Calculated properties

Formula & Symmetry & System & experimental value & Functional & Remark & Result \\
\hline
cubic CrTi$_{3}$N & Pm$\bar{3}$m & u: 5.8, double counting: fixed, bands: r2scan, kelvin: 600 & - & r2SCAN+DMFT at 600 K with U = 5.8 eV and a fixed double counting & - & magnetic-ion contribution to the states at the poorer edge of the DMFT gap (0 if there is no gap or a wide band sets it) 0.00 % \\
monoclinic CrAlSc$_{3}$N$_{5}$ & Cm & - & - & r2SCAN & - & net magnetic moment μ 0.00 μB per atom \\
monoclinic NbHf$_{2}$O$_{6}$ & P2$_{1}$/c & - & - & r2SCAN & - & calculated VBM–CBM gap 0.91 eV \\
Nb7Ge & P4/mmm & - & - & r2SCAN & - & V/N 17.8 Å³ per atom \\
monoclinic IrZrPtS$_{5}$ & C2/m & - & - & r2SCAN+rVV10 & - & V/N 19.1 Å³ per atom \\
triclinic HgCuF$_{7}$ & P$\bar{1}$ & - & - & r2SCAN & - & mass density 5.00 g cm⁻³; energy above the convex hull of competing phases 68 meV atom⁻¹; cohesion energy 2.43 eV per atom \\
monoclinic Mn$_{3}$SiO$_{8}$ & C2/m & - & - & HSE06 & - & maximum local moment m$_{max}$ 2.55 Bohr magnetons; J$_{s}$ 0.00 T; energy of the lowest non-ferromagnetic order relative to the ferromagnetic state -22 meV per magnetic atom \\
rhombohedral ZnSi$_{2}$Bi$_{2}$ & R$\bar{3}$m & - & - & r2SCAN+rVV10 & - & V/N 25.3 Å³ per atom \\
monoclinic MoIrO$_{5}$ & C2/c & - & - & r2SCAN+rVV10 & the magnetic order is undecided & maximum local moment m$_{max}$ 0.09 Bohr magnetons; J$_{s}$ 0.03 T; spin polarization ratio at the Fermi energy (absolute value) 62 % \\
LiNb2O5 & Cmcm & - & - & r2SCAN & - & V/N 12.5 Å³ per atom \\
monoclinic Mn$_{4}$N$_{3}$ & C2/m & - & - & r2SCAN & - & V/N 10.2 Å³ per atom \\
tetragonal PtCo$_{4}$ & I4/m & - & - & r2SCAN & - & maximum local moment m$_{max}$ 2.04 Bohr magnetons; J$_{s}$ 1.58 T; spin polarization ratio at the Fermi energy (absolute value) 73 %; energy of the lowest non-ferromagnetic order relative to the ferromagnetic state 102 meV per magnetic atom \\
ZnScN & Pbcm & - & - & r2SCAN & - & V/N 12.3 Å³ per atom \\
orthorhombic MoZr$_{3}$N$_{5}$ & Pnma & - & - & r2SCAN & - & net magnetic moment μ 0.00 μB per atom \\
YAuF6 & P4/ncc & - & - & r2SCAN & - & V/N 13.6 Å³ per atom \\
rhombohedral Bi$_{2}$PbAg$_{2}$Ba$_{4}$Te$_{4}$Se$_{2}$ & R$\bar{3}$m & - & - & r2SCAN+rVV10 & - & formation energy from the elements -1.19 eV per atom \\
rhombohedral Ni$_{9}$Hf$_{2}$Sc & R$\bar{3}$m & (02$\bar{2}$1) face, spin-restricted & - & PBEsol & - & surface energy γ 2.41 J m⁻² \\
monoclinic RbTlFeCrVO$_{9}$P & C2/m & - & - & r2SCAN+U & - & mass density 4.75 g cm⁻³; energy above the convex hull of competing phases 10 meV atom⁻¹ \\
monoclinic SnCa$_{2}$S$_{4}$ & Cm & - & - & r2SCAN+rVV10 & - & V/N 24.0 Å³ per atom \\
orthorhombic Fe$_{2}$NiO$_{4}$ & Imma & - & - & r2SCAN & - & spin-spiral energy gain over the lowest collinear state 7.8 meV per magnetic atom; twist rate of the spin spiral 169 ° per nm; spin-spiral period length 2π/q 21 Å; angular deviation δθ from collinearity for the nearest twisted spin pair in the magnetic spiral 49 degrees \\
trigonal Mn$_{3}$BaS$_{4}$ & P3$_{1}$21 & - & - & r2SCAN & - & V/N 24.1 Å³ per atom \\
V2CrC2 & I4/mmm & - & - & r2SCAN & - & maximum local moment m$_{max}$ 2.52 Bohr magnetons; J$_{s}$ 0.00 T; spin polarization ratio at the Fermi energy (absolute value) 0.00 %; energy of the lowest non-ferromagnetic order relative to the ferromagnetic state -457.3 meV per magnetic atom \\
monoclinic Zn$_{7}$Mn$_{2}$Mg$_{3}$K$_{3}$SbP$_{8}$ & Cm & - & - & r2SCAN & - & incompressibility 50 GPa \\
monoclinic AlBrF$_{4}$ & P2$_{1}$/c & - & - & derived from DFT (r2SCAN) & - & E$_{g}$ (r2SCAN starting point of G0W0) 2.80 eV \\
cubic GaNb$_{15}$ & Pm$\bar{3}$m & spin-restricted & - & r2SCAN & - & mass density 8.49 g cm⁻³; cohesion energy 6.25 eV per atom; density of states at the Fermi level 1.237 per eV per atom \\
orthorhombic IrNi$_{6}$ & Cmcm & - & - & r2SCAN & - & calculated VBM–CBM gap 0.00 eV \\
Ti5In9Ge6 & P21 & - & - & r2SCAN & - & calculated VBM–CBM gap 0.00 eV \\
triclinic WS$_{4}$ & P$\bar{1}$ & - & - & r2SCAN+rVV10 & - & formation energy from the elements -0.54 eV per atom \\
MAB phase AlMn$_{2}$B$_{2}$ & - & j: 1.0, double counting: fixed, kelvin: 600 & AlMn2B2 (Cmmm): band gap 0 eV (metallic, no gap) & PBEsol+DMFT at 600 K with J = 1 eV and a fixed double counting, paramagnetic & - & band gap of the paramagnetic state from DMFT 0.0 eV; ratio of the DMFT effective mass to the band mass 4.50; γ$_{DMFT}$ per f.u. 90.3 mJ/(mol K²); largest long-lived local moment of the paramagnet along a single axis from dynamical mean-field theory 1.60 Bohr magnetons; largest DMFT instantaneous on-site magnetic moment (z component) 2.50 Bohr magnetons \\
cubic SnAgSc & F$\bar{4}$3m & - & - & HSE06 & - & calculated VBM–CBM gap 0.00 eV \\
monoclinic TaCN$_{3}$ & C2/m & - & - & r2SCAN+rVV10 & - & formation energy from the elements -0.58 eV per atom \\
InAlN2 & Pna21 & (010) surface & - & r2SCAN & - & surface energy γ 1.95 J m⁻² \\